At the LDA level, tetragonal ordered Cu2Sb0.5As0.5 (space group P4mm) ((001) in-plane biaxial strain of +1.5%) shows a density of states within about 0.2 eV of the Fermi level of 0.341 states/eV per atom.
According to GGA-PBEsol, tetragonal LiBPbO4 (space group I-4) (in the LiBGeO4 lattice) (remark: without LO-TO splitting) has a highest zone-center phonon frequency of 1007 cm-1.
At the GGA-PBE level, orthorhombic Ge2NBr (space group Pmn21) (in the Ge2NCl lattice) shows a hole mass (harmonic mean over directions) of 0.688 m_e.
At the GGA-PBEsol level, monoclinic HfTi2N3 (space group C2/m) shows a formation energy of -1.94 eV/atom.
At the GGA-PBEsol level, cubic Ge3As4 (space group I-43d) ((001) in-plane biaxial strain of +1.6%) shows a density of 5.554 g/cm³, a mean distance to the nearest neighbour of 2.478 Å, a shortest distance from Ge to its first shell of neighbours of 2.477 Å, a longest distance from Ge to its first shell of neighbours of 2.480 Å and a strain normal to the (001) plane of -3.002 %.
According to r²SCAN+D3(BJ), trigonal ordered AlTe0.5Se0.5 (space group P3m1) has a hole mass (harmonic mean over directions) of 0.431 m_e.
At the PET-OMAD-S (machine-learned potential) level, rhombohedral RbLaS2 (space group R-3m) ((10-10) in-plane biaxial strain of -2.4%) shows a volume of 29.0 Å³/atom. Experiment gives unstrained RbLaS2 (R-3m) a volume of 30.54 Å³/atom (293 K, diffraction).
At the rVV10 level, trigonal ordered W0.5Mo0.5Se2 (space group P3m1) shows a volume of 21.1 Å³/atom.
At the MACE-MPA-0 (machine-learned potential) level, SnSSe (space group Cc) (+1.6% uniaxial strain along [010], other dimensions held) shows an energy relative to the unstrained cell of 0.405 meV/atom and a uniaxial stress, positive in tension of 0.251 GPa.
According to GGA-PBEsol, AgCrTiS4 (space group P2/m) has a calculated band gap of 0.00 eV.
According to rev-vdW-DF2, NbW2MoS8 (space group P3m1) (-1.5% biaxial strain in the (0001) plane) has a density of states within about 0.4 eV of the Fermi level of 0.209 states/eV per atom, an energy relative to the unstrained cell of 7.444 meV/atom and a mean in-plane stress, positive in tension of -4.293 GPa.
According to GGA-PBE, monoclinic Ga2AlPAs2 (space group Cm) ((001) in-plane biaxial strain of -2%) has a mean electron effective mass of 0.36 m_e.